Computed values

galena (lead(II) sulfide), +3.6% shear strain between [001] and [110] by optB86b-vdW (remark: without LO-TO splitting) -> ω_max(Γ) 90 cm⁻¹; vs lab value: unstrained PbS (Fm-3m): highest zone-centre phonon 65.04 cm⁻¹ (300 K, zone-centre TO phonon)
ScNiO3 in R3, on the lattice of GaNiO3 by GGA-PBEsol (remark: doubtful: the cells may be in different spin or electronic states, so their differences needn't come from the stated change) -> net spin moment 0.2 μB/atom
ReSTe in F-43m by SevenNet-0 (machine-learned potential) -> atomic volume 23 Å3/atom; vs lab value: volume 21.11 Å³/atom (296 K, diffraction)
Ga2NI in P-6m2 by LDA -> atomic volume 21 Å3/atom
rock-salt ThC in Fm-3m by GGA-PBEsol -> near-Fermi-level density of states (DOS, window half-width ≈ 0.2 eV) 0.528 states/eV per atom, average vF 4.368 10⁵ m/s, Voigt–Reuss–Hill shear modulus 76.14 GPa, modulus of elasticity (Hill average) 193.8 GPa, single-crystal elastic constant C11 239.1 GPa, single-crystal elastic constant C12 93.29 GPa
Ga3AlAs4 in P-4m2, +2% biaxial strain in the (001) plane, other dimensions held by GW (G0W0 from PBE) -> calculated band gap 1.1 eV; vs lab value: Ga0.75Al0.25As (alloy, F-43m): band gap 1.81 eV (film, 300 K, direct, reflectivity)
Ga2NAs in Pmn21 by r²SCAN -> near-Fermi-level density of states (DOS, window half-width ≈ 0.2 eV) 0.022 states/eV per atom
PdSe in P42/m by LDA (remark: doubtful) -> near-Fermi-level density of states (DOS, window half-width ≈ 0.4 eV) 0.250 states/eV per atom
LaCd4 in I4/mmm, +5.4% shear strain between [100] and [001] by GGA-PBEsol -> near-Fermi-level density of states (DOS, window half-width ≈ 0.2 eV) 0.727 states/eV per atom, strain-induced change in total energy 6.105 meV per atom, τ_shear 1.500 GPa
Ag3Cu3In2 in Pmm2 by RPBE (remark: doubtful: it includes the strain energy of another functional's geometry) -> heat of formation 0.1 eV per atom
Ni2AgCuAl2 in Amm2, +2.4% biaxial strain in the (001) plane by EAM (force field) (remark: doubtful: it relaxed to a cell whose proportions differ from the given one's by over 8%) -> strain-induced change in total energy 7.310 meV per atom, average in-plane stress (tensile positive) 2.898 GPa
NbW3S8 in Imm2, -3% biaxial strain in the (010) plane by r2SCAN+D3(BJ) -> calculated band gap 0.0 eV
InAlAsSb in P3m1, -0.75% biaxial strain in the (10-10) plane by SevenNet-0 (machine-learned potential) (remark: without LO-TO splitting) -> ω_max(Γ) 305 cm⁻¹
mercurous fluoride (HgF) in P63mc by r²SCAN -> near-Fermi-level density of states (DOS, window half-width ≈ 0.2 eV) 0.265 states/eV per atom, average vF 7.439 10⁵ m/s
Ti3Co3Ge2Si in P-6 by GGA-PBE -> heat of formation -0.7 eV per atom
TiVO4 in Cm, -1.2% biaxial strain in the (010) plane by MACE-MPA-0 (machine-learned potential) -> atomic volume 12 Å3/atom